According to PET-OMAD-S (machine-learned potential), Ta3NbWMo3 (Cmm2) has a cell volume per atom of 16.4 Å3/atom.

At the GGA-PBEsol level, ZrWMo2N4 (P2/m) (+1% biaxial strain in the (010) plane) shows a cell volume per atom of 10.5 Å3/atom.

At the GGA-PBE level, Mo6 Ta1 Ti1 (P4/mmm, no. 123) (pressurized to 1.5 GPa) shows a cell volume per atom of 15.9 Å3/atom.

At the rev-vdW-DF2 level, S6 Sn2 Ti1 (C2/m, no. 12) shows a cell volume per atom of 21.9 Å3/atom.

At the PBE+D3(BJ) level, Sn4S5Se3 (P3m1) (+1% biaxial strain in the (0001) plane) shows a cell volume per atom of 23.9 Å3/atom.

At the MACE-MPA-0 (machine-learned potential) level, Ge1 Ir1 Ni1 (P63/mmc, no. 194) shows a cell volume per atom of 13.1 Å3/atom.

According to SevenNet-0 (machine-learned potential), Mo2 Nb1 Ti1 (Imm2, no. 44) has a cell volume per atom of 16.5 Å3/atom.

At the GGA-PBEsol level, Sr2TiNbO6 (I4/m) shows a cell volume per atom of 12.4 Å3/atom.

At the r²SCAN level, Al2 Cu1 Ru1 (Cmme, no. 67) (+1.2% [100] uniaxial strain) shows a cell volume per atom of 13.3 Å3/atom.

According to GGA-PBE, B6 Fe20 Sc3 (Fm-3m, no. 225) has a cell volume per atom of 10.8 Å3/atom.

According to vdW-DF, Mg2AsBr (R3m) has a cell volume per atom of 30.9 Å3/atom.

According to MACE-MPA-0 (machine-learned potential), As1 Ba1 Ni2 P1 (I4mm, no. 107) has a cell volume per atom of 19.3 Å3/atom.

At the PET-OMat-S (machine-learned potential) level, As3 B1 Bi1 In3 (Amm2, no. 38) shows a cell volume per atom of 24.8 Å3/atom.

According to GFN1-xTB (tight binding), gallium phosphide (R-3m, no. 166) (under biaxial strain of +0.75% in the (0001) plane) has a cell volume per atom of 23.8 Å3/atom. In the lab, unstrained GaP (F-43m) shows a volume of 20.24 Å³/atom (diffraction).

At the LDA level, C3 Ge2 Pb5 (P3m1, no. 156) (pressurized to 1.5 GPa) shows a cell volume per atom of 20.9 Å3/atom.

At the PET-OMAD-S (machine-learned potential) level, zircon (ZrSiO4) (under biaxial strain of +0.5% in the (100) plane) shows a cell volume per atom of 11.0 Å3/atom. In the lab, unstrained ZrSiO4 (I41/amd) shows a volume of 10.91 Å³/atom (diffraction).

According to GGA-PBEsol, Co1 Fe2 Mn1 (C2/m, no. 12) (remark: doubtful) has a cell volume per atom of 10.3 Å3/atom.

According to PBE+U, Cr2 O4 Pb1 (Ama2, no. 40) has a cell volume per atom of 16.7 Å3/atom.

According to PET-OMat-S (machine-learned potential), Al1 As1 Bi2 In2 (P-6m2, no. 187) (pressurized to 1 GPa) has a cell volume per atom of 34.3 Å3/atom.

At the SevenNet-l3i5+D3(BJ) (machine-learned potential) level, W3MoS4Se4 (Cm) (+0.8% biaxial strain in the (100) plane) shows a cell volume per atom of 18.7 Å3/atom.

According to r²SCAN, Rh2 Ti1 Zn1 (Fm-3m, no. 225) has a cell volume per atom of 13.8 Å3/atom.

According to rigid-ion Morse (force field), rhombohedral BaTiO3 (R3m) (+2.4% biaxial strain in the (0001) plane) (remark: doubtful) has a cell volume per atom of 13.3 Å3/atom. In experiments on unstrained BaTiO3 (R3m), the volume is 12.84 Å³/atom (diffraction).

According to vdW-DF-cx, Se1 Sn1 Te1 (P63mc, no. 186) has a cell volume per atom of 28.5 Å3/atom.

According to LDA, Cu1 Mg3 O4 (Cm, no. 8) has a cell volume per atom of 10.8 Å3/atom.